Computed values

According to PBEsol, the iridium germanide IrGe [No. 194] has a Debye temperature from elastic wave velocities of 303.7 K. Measurements on IrGe (orthorhombic MnP-type, Pnma) find a Debye temperature of 158 K (ceramic, calorimetric, low-temperature specific heat fit below 6 K).
According to r2SCAN+SOC, Ca4Cu3Ag3Ga2 [R-3m] (2 + 2 superlattice) (remark: doubtful: it includes the strain energy of another functional's geometry) has a formation energy per atom of -0.25 eV/atom.
According to r2SCAN, the strontium cobalt germanide Sr2CoGe [No. 160] has a mean atomic volume of 30.8 Å³/atom.
According to MS1, TiWSi2O8 [Pmm2] (2 + 2 superlattice) has a calculated VBM–CBM gap of 0.00 eV.
According to LDA, YInAl2 intermetallic [No. 123] has a N(E) within ~0.4 eV of EF of 0.371 states/eV per atom.
According to PBEsol, diiron boride [No. 140] has a calculated density of 7.869 g/cm3, a mean nearest-neighbour distance of 2.115 Å, a lattice parameter a of 4.987 Å, a lattice parameter c of 4.158 Å and an average nearest-neighbor distance around Fe (CN = 15) of 2.453 Å. In the lab, Fe2B (I4/mcm) shows a density of 7.43 g/cm³ and a = 5.109, c = 4.249 Å (tetragonal I4/mcm, 0 K).
According to HISS+SOC, As2O6U [No. 12] has a calculated VBM–CBM gap of 3.70 eV.
At the PBEsol level, CV2 [P-3m1] shows a formation energy per atom of -0.50 eV/atom. In the lab, CV2 (β, hexagonal, P63/mmc) shows a formation enthalpy of -147.4 kJ/mol (298 K).
At the r2SCAN level, B2C2LiNa [No. 164] (superlattice with 1/1 periodicity) shows an electron effective mass of 0.44 m_e.
At the r2SCAN level, HfZrO4 [P21] (2 + 2 superlattice) (remark: doubtful) shows an orientationally averaged effective hole mass (harmonic average) of 2.920 m_e.
At the HSE06 level, Rh2PtTi4 intermetallic [No. 166] shows a mean atomic volume of 15.9 Å³/atom.
According to EAM (force field), PdPtNi6 [P-3m1] (2 + 2 superlattice) has a mean atomic volume of 11.7 Å³/atom.
According to PET-OMAD-S (machine-learned potential), YSiGe [P6/mmm] (2 + 2 superlattice) has a formation energy per atom of -0.58 eV/atom.
According to optB88-vdW, 3R-tantalum disulfide has a N(E) within ~0.4 eV of EF of 0.643 states/eV per atom.
According to PBEsol, TiMnV4Mo2 intermetallic [No. 47] (superlattice with 1/1 periodicity) has a formation energy per atom of -0.08 eV/atom.
At the EAM (force field) level, Ni2ZrTi [P-1] (4 + 4 superlattice) (remark: doubtful: it relaxed to a cell whose proportions differ from the given one's by over 8%) shows a GH of 41.44 GPa, a Young's modulus (Voigt–Reuss–Hill average) of 111.8 GPa, a Poisson's ratio (Voigt–Reuss–Hill average) of 0.348, an isotropic aggregate VP of 5.020 km/s, a S-wave velocity of the polycrystalline material of 2.420 km/s and a Debye temperature from elastic wave velocities of 328.1 K.
At the vdW-DF-C09 level, AgIr2Mo2PtW2 [No. 25] (superlattice with 1/1 periodicity) (remark: doubtful: it includes the strain energy of another functional's geometry) shows a formation energy per atom of -0.09 eV/atom.
According to r2SCAN, MoWSiGe3 [Amm2] (1 + 1 superlattice) has a formation energy per atom of -0.07 eV/atom.
At the r2SCAN+D3(BJ) level, HfSe2Te2Zr [No. 156] (superlattice with 1/1 periodicity) shows a calculated density of 6.728 g/cm3, a mean nearest-neighbour distance of 2.747 Å, a lattice parameter a of 3.872 Å, a lattice parameter c of 12.98 Å, an average nearest-neighbor distance around Zr (CN = 6) of 2.794 Å and an average nearest-neighbor distance around Hf (CN = 6) of 2.774 Å.
At the PBEsol level, Ca4Pt4ZnCd intermetallic [No. 47] (superlattice with 1/1 periodicity) shows a formation energy per atom of -0.81 eV/atom.
According to PBEsol+D3, a sheet of SnHgSe2 (two layers, parallel, Se over a hollow) (remark: doubtful) has a workfunction of 4.34 eV.
According to GFN1-xTB (tight binding), S5Se3Ti2W2 [No. 8] has a N(E) within ~0.4 eV of EF of 0.678 states/eV per atom.
According to PBEsol, Pt4Ag2InGa intermetallic [No. 123] (superlattice with 1/1 periodicity) has a N(E) within ~0.4 eV of EF of 0.266 states/eV per atom.
According to PET-OMat-S (machine-learned potential), the iron platinum palladium silicide Fe2PtPdSi2 [No. 99] has a mean atomic volume of 13.2 Å³/atom.
According to MACE-MPA-0 (machine-learned potential), the manganese palladium silicide MnPd2Si [No. 63] (remark: doubtful: it relaxed to a cell whose proportions differ from the given one's by over 8%) has a Debye temperature from elastic wave velocities of 311.2 K.
According to mBEEF, the cesium barium strontium antimonide Cs2BaSrSb2 [No. 51] (superlattice with 2/2 periodicity) has an electron effective mass of 0.31 m_e.
At the vdW-DF3-opt1 level, AsIrLaRuSi [No. 99] (superlattice with 1/1 periodicity) (remark: doubtful: it includes the strain energy of another functional's geometry) shows a formation energy per atom of -0.85 eV/atom.
At the r2SCAN-L level, AgAuAl2 [Pm] (1 + 1 superlattice) shows a N(E) within ~0.4 eV of EF of 0.233 states/eV per atom.
According to HSE12s+SOC, AlGaHf2In2Ti2 [No. 25] (superlattice with 2/2 periodicity) has a N(E) within ~0.4 eV of EF of 0.520 states/eV per atom.
According to PET-MAD-S 1.6 (machine-learned potential), AsHf2PV4 [No. 38] (superlattice with 1/1 periodicity) has a Debye temperature from elastic wave velocities of 412.5 K.
At the PBEsol level, B3C2ErGd [No. 38] (superlattice with 1/1 periodicity) shows a calculated density of 7.632 g/cm3, a mean nearest-neighbour distance of 1.768 Å, a lattice parameter a of 3.628 Å, a lattice parameter b of 3.353 Å, a lattice parameter c of 13.63 Å and an average nearest-neighbor distance around Gd (CN = 10) of 2.633 Å.
At the PBEsol level, C15 Mn2Zr shows a formation energy per atom of -0.23 eV/atom. Experimentally, Mn2Zr (P63/mmc) has a formation enthalpy of -66.6 kJ/mol (high-temperature drop calorimetry).